Bi2 Ni3 Se2 [No. 166] | r²SCAN | atomic volume: 19.0 Å³/atom [measured: Bi2 Ni3 Se2 (C2/m): volume 19.37 Å³/atom (diffraction)]
C20H36N6NiS2 [P-1] | r²SCAN+rVV10 | atomic volume: 8.4 Å³/atom
Hf2 N2 O1 [No. 13] | r²SCAN | atomic volume: 12.5 Å³/atom
Gd5 Rh3 [No. 193] | r²SCAN | atomic volume: 23.8 Å³/atom
Cs2BaPbSb2 [Pmc21] | r²SCAN+rVV10 | atomic volume: 42.3 Å³/atom
Ba1 Bi4 Ti3 [No. 69] | r²SCAN+rVV10 | atomic volume: 26.1 Å³/atom
La1 Mg1 Rh2 Si2 [No. 164] | r²SCAN | atomic volume: 18.1 Å³/atom
Cu1 K2 O7 P2 [No. 62] | r²SCAN+U | atomic volume: 14.9 Å³/atom [measured: Cu1 K2 O7 P2 (P-421m): volume 14.76 Å³/atom (100 K, diffraction)]
C2H3K2O5P [P21/c] | r²SCAN+rVV10 | atomic volume: 12.0 Å³/atom
Rb2KMgF6 [I4/m] | r²SCAN | atomic volume: 17.6 Å³/atom
Ba2 Ce1 F8 K1 [No. 119] | r²SCAN+U | atomic volume: 18.3 Å³/atom
As1 Cs2 Li1 S4 [No. 70] | r²SCAN+rVV10 | atomic volume: 30.2 Å³/atom